Calculated properties

r²SCAN+rVV10 gives monoclinic SrSeO₃ (strontium selenite) [#14] an average volume per atom of 15.6 Å³/atom. As measured, SrSeO3 (P21/m) has a volume of 15.29 Å³/atom (295 K, diffraction).